DFT results

trigonal CrMoCN (P3m1) was studied in DFT (PBE) (remark: doubtful), where its lowest optical phonon at the zone centre (negative if imaginary) equals 221.2 cm⁻¹.

Within HSE06 hybrid DFT, zinc-blende cadmium telluride(110) (F-43m) (11.4 Å film) is found to have an ionization energy of 5.69 eV. Experimentally, it has an ionisation energy of 5.78 eV ((110) face, photothreshold).

Within PET-OMat-S (machine-learned potential), hexagonal LiFeN(11-20) (P6_3mc) (7.3 Å film) is found to have a surface energy of 1.32 J/m2.

Within DFT (PBE), the (100) surface of MoP2 (C2/m) (3.7 Å film) is found to have a surface energy of 1.41 J/m2.

Within PBE+D3, a neutral P vacancy (V_{P}) in orthorhombic Al3PAs2 (Imm2) (30-atom cell, from the pure elements) (remark: doubtful: it includes the strain energy of another functional's geometry) is found to have a formation energy of 4.44 eV.

orthorhombic InGa2Al2P5 (Imm2) was studied in PET-OMAD-S (machine-learned potential) (remark: without LO-TO splitting), where its highest zone-center phonon frequency equals 452 cm-1.

monoclinic Ta2NbGe3Si3 (C2) was studied in DFT (PBE), where its shortest distance between two atoms equals 2.622 Å.

Within PBE+D3(BJ), rhombohedral Sb2SeTe2 (R3m) is found to have a calculated band gap of 0.16 eV. Experimentally, Sb2SeTe2 (alloy, R-3m) has a band gap of 0.38 eV (4.2 K, infrared transmission).

Within DFT (PBE), Ca2SnHfO6 (P4mm) is found to have a formation energy of -2.73 eV/atom.

tetragonal rutile vanadium dioxide(001) (6.8 Å film) was studied in revPBE, where its work function equals 4.01 eV. In experiments on VO2 (P21/c), the work function is 4.81 eV.

A (10-10) slab of boron phosphide (about 8 Å thick, with In for the outermost B) was studied in RPBE, where its work function equals 4.09 eV.

Within PET-MAD-S 1.6 (machine-learned potential), 1T-palladium ditelluride(10-10) (10.6 Å film) is found to have a surface energy of 0.29 J/m2.